Simulation summary

- ZnS (space group No. 156): PBE a-axis lattice constant 3.846 Å, lattice parameter c 6.308 Å
- ferroelectric orthorhombic ZrO2, (100) slab, 10.5 Å film: HSE06@PBE electron affinity χ 3.08 eV; vs measured: ZrO2 (phase not stated): electron affinity = 2.07 eV
- chalcopyrite AgAlSe2, (110) slab, 6.4 Å film: PBEsol electron affinity χ 4.40 eV
- CoTe2 (space group No. 58), neutral V_Te defect, 24-atom cell, Te-rich: PET-OMat-S (machine-learned potential) E_f 1.24 eV
- Mg2CdZnSO3 (space group No. 6): PBEsol calculated density 4.289 g/cm^3, avg. NN distance rNN 2.037 Å, a-axis lattice constant 5.650 Å, lattice constant b 3.512 Å, lattice parameter c 5.979 Å, conventional-cell β 90.46 deg
- MoGeSi (space group No. 107): PET-OMAD-S (machine-learned potential) G_VRH 141.5 GPa, Young's modulus (Voigt–Reuss–Hill average) 338.3 GPa, elastic constant C11 336.1 GPa, elastic constant C12 110.6 GPa, elastic constant C13 91.28 GPa, elastic constant C33 412.6 GPa
- Cu, (111) slab, 8.3 Å film: PW91 (remark: doubtful: it includes the strain energy of another functional's geometry) surface energy 1.29 J/m²; vs measured: Cu (Fm-3m): mean surface energy = 1.7 J/m² (solid-vapor)
- BN (space group No. 187), two-dimensional structure, 3 layers: LDA IP 6.06 eV
- Li2PtF6 (space group P42/mnm): LDA volume 10.2 A^3/atom; vs measured: volume = 10.93 Å³/atom (150 K, diffraction)
- InAl2Ga3N6 (space group No. 1): PBEsol mean bond length at the Al site for 4-fold coordination 1.903 Å
- GeSb2S4 (space group No. 160), neutral Ge_Sb defect (site 1 of 2), 28-atom cell, from the pure elements: LDA (remark: doubtful: it includes the strain energy of another functional's geometry) E_f 0.01 eV
- Sn3S5Se (space group No. 8), As_S defect (site 5 of 5), 20% As: PBE+D3(BJ) calculated HOMO-LUMO gap 0.000 eV
- Ga4TeSe3 (space group Cm), sheet, 1 layer: LDA (remark: doubtful: it includes the strain energy of another functional's geometry) ΔEf -0.43 eV atom⁻¹
- Nb, (110) slab, 9.2 Å film: LDA work function 4.76 eV; vs measured: work function = 4.63 eV ((110) face)
- Ba2Sn5Ge (space group Amm2): PET-OMAD-S (machine-learned potential) G_VRH 17.12 GPa, Young's modulus (Voigt–Reuss–Hill average) 43.68 GPa, frequency of the highest optical mode at Γ in the computed cell 150.5 1/cm, ΔE_mix vs. P63/mmc BaSn3 and P63/mmc BaGe3 17.59 meV/atom, Poisson's ratio (Voigt–Reuss–Hill average) 0.276, polycrystalline longitudinal elastic wave velocity vl 2.902 km/s
- BaMg2Tl (space group Fm-3m), Zn substituting for Tl, 1 in 8: PBE (remark: doubtful: it includes the strain energy of another functional's geometry) energy of substitution 0.59 eV